Computed values

MS2 gives Zr substituting for Ta in TiTaSi2 (R-3m) (25% Zr) an electronic density of states near the Fermi level (within about 0.4 eV) of 0.489 states/eV per atom.

r²SCAN+D3(BJ) predicts that Ca3La (Pm-3m) (remark: doubtful) has an electronic density of states near the Fermi level (within about 0.4 eV) of 1.598 states/eV per atom.

LAK gives SrSnP (P4/nmm, tetragonal) an electronic density of states near the Fermi level (within about 0.4 eV) of 0.246 states/eV per atom.

PBEsol predicts that FePd (R-3m) has an electronic density of states near the Fermi level (within about 0.4 eV) of 0.936 states/eV per atom, a DOS spin polarization near EF of -61.16 % and a largest atomic spin magnetic moment of 2.843 μB. Experimentally, FePd (CuAuI type, P4/mmm) has an ordered moment of 2.85 μB (for Fe).

r2SCAN predicts that BaIr2P2 (I4/mmm) has an electronic density of states near the Fermi level (within about 0.4 eV) of 0.433 states/eV per atom.

SCAN predicts that HfZrTiN3 (P3m1, trigonal) has an electronic density of states near the Fermi level (within about 0.4 eV) of 0.341 states/eV per atom.

PBEsol gives AgF (Pm-3m) (remark: doubtful) an electronic density of states near the Fermi level (within about 0.4 eV) of 0.142 states/eV per atom.

PBE gives the Zn_In defect in HgIn (R-3m, rhombohedral) (25% Zn) an electronic density of states near the Fermi level (within about 0.4 eV) of 0.426 states/eV per atom.

optB88-vdW gives the Bi_Te defect (next to 3 Zr) in HfZrSe2Te2 (P3m1, trigonal) (25% Bi) an electronic density of states near the Fermi level (within about 0.4 eV) of 0.279 states/eV per atom.

rev-vdW-DF2 gives beta-TiCl3 (P6_3/mcm, hexagonal) an electronic density of states near the Fermi level (within about 0.4 eV) of 0.507 states/eV per atom.

r2SCAN predicts that the Zr_W defect in ordered W0.5Mo0.5N (P6_3/mmc, hexagonal) (1 in 8) has an electronic density of states near the Fermi level (within about 0.4 eV) of 0.382 states/eV per atom.

GFN1-xTB (tight binding) predicts that GeCSi10 (Cm) has an electronic density of states near the Fermi level (within about 0.4 eV) of 0.122 states/eV per atom and a mixing energy relative to GeSi5 and CSi5 in the C2/m structure of -21.65 meV atom⁻¹.

LDA gives fcc Cu an electronic density of states near the Fermi level (within about 0.4 eV) of 0.327 states/eV per atom.

PBE predicts that SmPtSi3 (Fmm2, orthorhombic) (remark: doubtful) has an electronic density of states near the Fermi level (within about 0.4 eV) of 1.276 states/eV per atom and a DOS spin polarization near EF of 77.56 %.

r²SCAN+rVV10 predicts that NbMoN2 (P-6m2, hexagonal) has an electronic density of states near the Fermi level (within about 0.4 eV) of 0.418 states/eV per atom.

LDA predicts that Pt2Ni2Pd (Cm, monoclinic) has an electronic density of states near the Fermi level (within about 0.4 eV) of 1.548 states/eV per atom, a DOS spin polarization near EF of -33.52 % and a largest atomic spin magnetic moment of 0.720 μB.

PBEsol gives the Cd_Ga defect in GaAlAsBi (R3m, rhombohedral) (1 in 7) an electronic density of states near the Fermi level (within about 0.4 eV) of 0.121 states/eV per atom.

PBEsol gives ordered Hf0.25Ti0.75Si2 (C2, monoclinic) an electronic density of states near the Fermi level (within about 0.4 eV) of 0.278 states/eV per atom.

PBEsol predicts that the neutral V_B defect (site 2 of 2) in Ti2TaNbB8 (Pmmm, orthorhombic) (24-atom cell) has an electronic density of states near the Fermi level (within about 0.4 eV) of 0.174 states/eV per atom.

r2SCAN predicts that fluorite-type PtAl2 (Fm-3m, cubic) has an electronic density of states near the Fermi level (within about 0.4 eV) of 0.375 states/eV per atom.

rev-vdW-DF2 gives the N_S defect (next to 3 W) in WVS2Se2 (P3m1, trigonal) (1 in 8) an electronic density of states near the Fermi level (within about 0.4 eV) of 0.367 states/eV per atom, a DOS spin polarization near EF of -12.88 %, a total spin magnetic moment of the cell of 3.015 μB and a largest atomic spin magnetic moment of 0.703 μB.

PBEsol gives the neutral V_Zr defect (next to 2 C and 4 N) in Zr4CN3 (C2/m, monoclinic) (32-atom cell) an electronic density of states near the Fermi level (within about 0.4 eV) of 0.272 states/eV per atom.

PBEsol predicts that YFe3 (R-3m, rhombohedral) has an electronic density of states near the Fermi level (within about 0.4 eV) of 1.036 states/eV per atom, a DOS spin polarization near EF of -15.04 % and a largest atomic spin magnetic moment of 2.207 μB. Experimentally, YFe3 (R-3m) has an ordered moment of 1.77 μB (polycrystal, for Fe, 2 K, mean over Fe sites).

PBE gives the neutral Cu_Li defect (site 1 of 2) in Li2CuS2 (P-4m2, tetragonal) (under -1.5% of biaxial strain in the (001) plane (on the ordered crystal's own axes), 30-atom cell) an electronic density of states near the Fermi level (within about 0.4 eV) of 0.508 states/eV per atom.